Computed values

When PbSbAsO6 (P312) is calculated with r2SCAN meta-GGA, the volume is 13.6 Å³/atom.
When Cd8S7Se (P3m1) is calculated with DFT-LDA, the density is 5.174 g/cm³, the mean distance to the nearest neighbour is 2.495 Å, the lattice constant a is 4.086 Å, the lattice constant c is 26.70 Å and the mean distance from the Cd site to its 4 nearest neighbours is 2.503 Å.
When KLaTi2O6 (P4/mmm) is calculated with DFT (PBE), the density is 5.042 g/cm³, the mean distance to the nearest neighbour is 2.114 Å, the lattice constant a is 3.931 Å, the lattice constant c is 7.881 Å and the mean distance from the La site to its 12 nearest neighbours is 2.706 Å.
When In4Se3S (P3m1) is calculated with MACE-MPA-0+D3(BJ) (machine-learned potential), the elastic constant C44 is 9.81 GPa and the Poisson's ratio (Hill average) is 0.286.
We ran LAK on PdPtBiI (P3m1) (remark: doubtful) and found that its mean Fermi velocity is 5.112 10⁵ m/s.
We ran PBE+D3(BJ) on Al3B3N4As2 (P3m1) (at 3 gigapascals) and found that its volume is 11.7 Å³/atom.
When IrPtNi6Si8 (Pm) is calculated with DFT (PBEsol), the volume is 12.6 Å³/atom.
When BaSnHfZrO6 (R3m) is calculated with MACE-MPA-0 (machine-learned potential), the formation energy is -3.04 eV/atom.
When ScBN2 (P3m1) is calculated with DFT (PBEsol) (remark: without LO-TO splitting), the highest zone-center phonon is 1064 cm-1.
We ran GFN1-xTB (tight binding) on W3MoSe8 (Imm2) (biaxially strained by +0.5% in the (001) plane) and found that its computed smallest direct gap is 1.534 eV.
We ran DFT (PBEsol) on GeSi9C2 (Cm) (biaxially strained by +1.5% in the (010) plane) and found that its density of states within about 0.4 eV of the Fermi level is 0.144 states/eV per atom, its energy relative to the unstrained cell is 5.155 meV/atom and its mean in-plane stress, positive in tension is 3.374 GPa.
We ran DFT (PBEsol) on InGaO3 (R32) and found that its computed smallest direct gap is 1.832 eV. Measurements on InGaO3 (β-Ga2O3 type, C2/m) find a band gap of 3.3 eV (approximate).
We ran r2SCAN meta-GGA on CaZn2Cu3 (Cmmm) (+1.5% uniaxial strain parallel to [100]) and found that its volume is 15.8 Å³/atom.
We ran GFN1-xTB (tight binding) on wurtzite aluminum arsenide and found that its volume is 21.7 Å³/atom. Experimentally, AlAs (F-43m) has a volume of 22.67 Å³/atom (diffraction).
When Pb2WReO6 (Fm-3m) is calculated with DFT (PBE), the density of states within about 0.2 eV of the Fermi level is 0.384 states/eV per atom, the spin polarisation near the Fermi level is -16.84 % and the largest spin moment on one atom is 0.873 μB.
When PdNiGeSi (Pmn21) (-0.5% biaxial strain in the (100) plane) is calculated with DFT (PBE), the longest distance from Pd to its first shell of neighbours is 2.833 Å and the strain normal to the (100) plane is 0.827 %.
We ran DFT (PBEsol) on Ru2PtIrSi4 (Pm) and found that its density of states within about 0.2 eV of the Fermi level is 0.249 states/eV per atom.
When MnFeCoPd (Amm2) (biaxially strained by -3% in the (001) plane) is calculated with DFT (PBE), the density of states within about 0.2 eV of the Fermi level is 0.841 states/eV per atom, the spin polarisation near the Fermi level is -58.17 %, the largest spin moment on one atom is 3.497 μB, the energy relative to the unstrained cell is 24.00 meV/atom and the mean in-plane stress, positive in tension is -10.18 GPa.
We ran DFT (PBE) on YGaAl2O6 (R32) (R32 atomic arrangement with 0% mixed pairs) and found that its density is 4.903 g/cm³, its mean distance to the nearest neighbour is 1.948 Å, its lattice constant a is 5.151 Å and its lattice constant c is 27.29 Å.
When In2S3 (R-3c) (+2.4% biaxial strain in the (0001) plane) is calculated with MACE-MPA-0 (machine-learned potential) (remark: without LO-TO splitting), the highest zone-center phonon is 293 cm-1. Experiment gives unstrained In2S3 (beta, I41/amd) a highest zone-centre phonon of 368 cm⁻¹ (300 K, Raman).
When manganese(II) oxide (MnO) (R-3m) (+2% uniaxial strain parallel to [11-20]) is calculated with DFT (PBE), the magnetic moment is 0.00 μB/atom.
We ran DFT (PBEsol) on KLiS2 (P3m1) and found that its formation energy is -0.82 eV/atom.
We ran WC on HfZrW2Mo2 (Imm2) and found that its density of states within about 0.2 eV of the Fermi level is 0.489 states/eV per atom.
We ran HSEsol on Ge3Si (P63mc) (biaxially strained by -1.6% in the (0001) plane) and found that its computed smallest direct gap is 1.081 eV.
When LiMnNi4O8 (I-4m2) is calculated with PBE+U, the lattice constant a is 5.760 Å and the lattice constant c is 8.589 Å.
When TiMo2TaTe8 (Pmm2) is calculated with LDA+U, the density of states within about 0.4 eV of the Fermi level is 0.535 states/eV per atom.
When Pb2SbVO6 (Amm2) (biaxially strained by +1.5% in the (100) plane) is calculated with DFT (PBE), the energy relative to the unstrained cell is 1.177 meV/atom and the mean in-plane stress, positive in tension is 0.643 GPa.
When fluorite-type cobalt disilicide (biaxially strained by -2% in the (001) plane) is calculated with RPBE, the volume is 12.9 Å³/atom. As measured, unstrained CoSi2 (Fm-3m) has a volume of 12.87 Å³/atom (diffraction).
When 2H-tungsten ditelluride (ε_biax = +1.5% in the (0001) plane, all other strains zero) is calculated with PBE0@PBE, the computed smallest direct gap is 2.017 eV.
We ran DFT (PBEsol) on Pt2Ni3Ge2Si3 (P3m1) and found that its volume is 15.0 Å³/atom.
When In4Sn (C2/m) (biaxially strained by -0.75% in the (001) plane) is calculated with DFT (PBE), the volume is 26.9 Å³/atom.
When Hf2Ti3N5 (C2/m) (+2.25% uniaxial strain along [001]) is calculated with DFT (PBE), the density of states within about 0.2 eV of the Fermi level is 0.407 states/eV per atom, the energy relative to the unstrained cell is 5.629 meV/atom and the uniaxial stress, positive in tension is 7.684 GPa.